Computed values

Q: What does DFT (LDA) give for VBGe2 (P3m1)?
A: The calculated band gap is 0.00 eV.

Measurements on AlGa2N3 (alloy, P63mc) find a band gap of 4.09 eV (film, photoluminescence peak).
Task: estimate the PBEsol0 result for a 2D form of AlGa2N3 (Fmm2, No. 42) (number of layers: 1).
Answer: calculated band gap 4.58 eV